First-principles data

Compound; Symmetry; Case; Functional; Remark; Result; lab value
Al4Zn3Mg3N8; C2; -; PBE; doubtful; hole mass (harmonic mean over directions) 1.119 m_e; -
HfMgSi2O7; C2; +1.2% biaxial strain in the (010) plane; PBEsol; doubtful; hole mass (harmonic mean over directions) 2.442 m_e; -
ZnCl2; R-3m; -; PBE; doubtful; hole mass (harmonic mean over directions) 1.766 m_e; -
Bi2Mg2Ca; P-3m1; -0.5% biaxial strain in the (0001) plane; PBEsol; -; "hole mass (harmonic mean over directions) 0.101 m_e; energy relative to the unstrained cell 0.441 meV/atom; mean in-plane stress, positive in tension -0.430 GPa"; unstrained Bi2Mg2Ca (P-3m1): hole mass 0.46 m_e (single crystal, density-of-states mass from room-temperature Seebeck and Hall data)